With LDA, we obtain for AlLaPtAu (space group R3m) (remark: doubtful: it includes the strain energy of another functional's geometry) a formation enthalpy of -0.9 eV per atom. Calculations on ordered Zn0.25Cd0.75S0.5Se0.5 (space group R3m) with HSE06 yield an atomic volume of 21 Å³/atom. Calculations on TiWSi2O8 (space group Imm2) with SOGGA (remark: doubtful) yield a formation enthalpy of -2.5 eV per atom. With PBEsol, we obtain for CdZnGeSe4 (space group I-4) (+1.2% uniaxial strain along [100]) an atomic volume of 25 Å³/atom. With WC, we obtain for Mn3Si (space group Pm-3n) (remark: doubtful: it includes the strain energy of another functional's geometry) a formation enthalpy of -0.3 eV per atom. Measurements on Mn3Si (Fm-3m) find a formation enthalpy of -137 kJ/mol (298 K). With GW (G0W0@r²SCAN), we obtain for tetragonal MgF2 (initial symmetry Pnnm) a theoretical bandgap energy of 11.9 eV. In experiments on it, the band gap is 12.2 eV. Calculations on Cd7Se3Te4 (space group R3m) (same cell size and shape as Hg7Se3Te4) with PBEsol (remark: doubtful: the gap is so narrow that the bands may be crossed or inverted) yield a theoretical bandgap energy of 0.1 eV. With PBEsol, we obtain for Ta3W2 (space group I4/mmm) a room-temperature resistivity of 9 μΩ cm. As measured, Ta0.6W0.4 (alloy, Im-3m) has a resistivity of 31 μΩ cm (polycrystal, powder metallurgy, read from smoothed curve). Calculations on SiBiTe3 (space group P-31m) with LDA yield a formation enthalpy of -0.1 eV per atom. With r²SCANh, we obtain for Ca2Ta2O7 (space group Fd-3m) (at 5 GPa) a theoretical bandgap energy of 3.6 eV. With PBEsol, we obtain for ordered Ba0.5Sr0.5 (space group Cmmm) an atomic volume of 54 Å³/atom. Calculations on Ti2As (space group P4/nmm) (on the lattice of Sc2As) with optB86b-vdW yield a N(E) within ~0.2 eV of E_F of 1.226 states/eV per atom. Calculations on C2H3AgClN (space group P2_1/m) (under an applied pressure of 3 GPa) with r²SCAN+D3(BJ) yield a d_max from Cl to its first coordination shell of 2.525 Å and a (V − V_0)/V_0 of -12.76 %. Calculations on MoRuNiAl (space group F-43m) with r²SCAN+SOC yield a N(E) within ~0.2 eV of E_F of 0.970 states/eV per atom, a largest on-site spin moment of 0.637 μ_B and a maximum absolute local orbital moment of 0.050 μ_B. With MN15-L, we obtain for KBaHgBi (space group F-43m) a theoretical minimum direct energy gap of 1.024 eV. Calculations on PtAgCu2 (space group P4mm) with PBEsol yield an orientation-averaged ρλ product of 9.057 10⁻¹⁶ Ω m², an ab-plane ρ × λ of 8.319 10⁻¹⁶ Ω m², a ρ_0λ along c of 11.01 10⁻¹⁶ Ω m², a ν_VRH of 0.371, a polycrystalline longitudinal elastic wave velocity v_l of 4.296 km s⁻¹ and a shear sound speed (polycrystalline) of 1.947 km s⁻¹. Calculations on CdSiPBi (space group I2_12_12_1) (ε_[010] = +1.2%, uniaxial) with PET-OMat-S (machine-learned potential) yield a strain energy of 0.482 meV per atom and a uniaxial stress (tension positive) of 0.483 GPa. Calculations on PtSb2 (space group Fm-3m) with optB86b-vdW (remark: without LO-TO splitting) yield a highest-frequency Γ mode without LO–TO splitting of 134 cm⁻¹. Experiment gives PtSb2 (Pa-3) a highest zone-centre phonon of 202 cm⁻¹ (single crystal, 295 K, far-infrared reflectivity). With r2SCAN, we obtain for LuInOSe2 (space group P4/nmm) a bulk modulus B of 81 GPa. Calculations on KNaSrSn (space group F-43m) (same cell size and shape as KNaCaSn) with AM05 yield a theoretical bandgap energy of 0.9 eV. With optPBE-vdW, we obtain for Mg4Al (space group Immm) a N(E) within ~0.2 eV of E_F of 0.409 states/eV per atom. Calculations on NiAl (space group P2_13) with HSEsol yield a N(E) within ~0.2 eV of E_F of 0.235 states/eV per atom. Calculations on InSnSb2 (space group Cmmm) (same cell size and shape as AuSnSb2) with HISS yield a theoretical bandgap energy of 0.0 eV. With LDA, we obtain for ordered In0.25Al0.75As0.25Sb0.75 (space group R3m) a hole eff. mass (directional harmonic avg.) of 0.169 m_e, a G_Hill of 31.00 GPa, a Hill Young's modulus E_H of 78.75 GPa, a stiffness matrix element C11 of 103.9 GPa and a stiffness matrix element C12 of 36.27 GPa.